[PBE+U] TbMnO3 in Pnma: mean atomic volume = 11.8 Å³/atom; vs experimental value: volume = 11.49 Å³/atom (diffraction)
[DFT-PBEsol] MnCo3Ni in R3m, No. 160: calculated energy gap = 0.00 eV
[rev-vdW-DF2] Ge2Si3C3Sn2 in R3m (remark: doubtful): electronic DOS in a window of about ±0.2 eV centered on the Fermi energy = 0.147 states/eV per atom
[DFT-PBE] rock-salt HfN in Fm-3m: incompressibility = 272 GPa; vs experimental value: bulk modulus = 260 GPa
[MACE-MPA-0 (machine-learned potential)] Fe3O5 in Amm2, No. 38, shear strain of +1.5% between the [010] and [100] directions (remark: doubtful): strain energy = 0.665 meV/atom, stress in shear = 1.177 GPa
[optB88-vdW] NaCl-type scandium phosphide: incompressibility = 104 GPa
[MACE-MPA-0 (machine-learned potential)] BaAl2ZrO6 in P4/mmm, No. 123: mean atomic volume = 10.9 Å³/atom
[DFT-PBE] LaBi3 in Pm-3m, No. 221: calculated density = 10.04 g/cm3, average nearest-neighbor distance ⟨dNN⟩ = 3.551 Å, lattice parameter a = 5.022 Å, ⟨d⟩ from the Bi site to its 12 NNs = 3.551 Å; vs experimental value: a = 4.99 Å
[DFT-r2SCAN] LaNi2Sn2 in I4/mmm, No. 139, pressure: 8 GPa: electronic DOS in a window of about ±0.2 eV centered on the Fermi energy = 0.713 states/eV per atom
[DFT-r2SCAN] glaserite-type K1.5Na0.5SeO4, -1.5% [1-100] uniaxial strain: calculated energy gap = 4.71 eV
[DFT-PBE] Al3PAsSb in P3m1, No. 156, pressure: 8 GPa: frequency of the lowest Γ-point optical mode (negative values denote imaginary frequencies) = 43.26 cm-1
[DFT-PBEsol] bismuth oxyfluoride in Pbcm, No. 57: mean atomic volume = 14.6 Å³/atom; vs experimental value: BiOF (P4/nmm): volume = 14.66 Å³/atom (diffraction)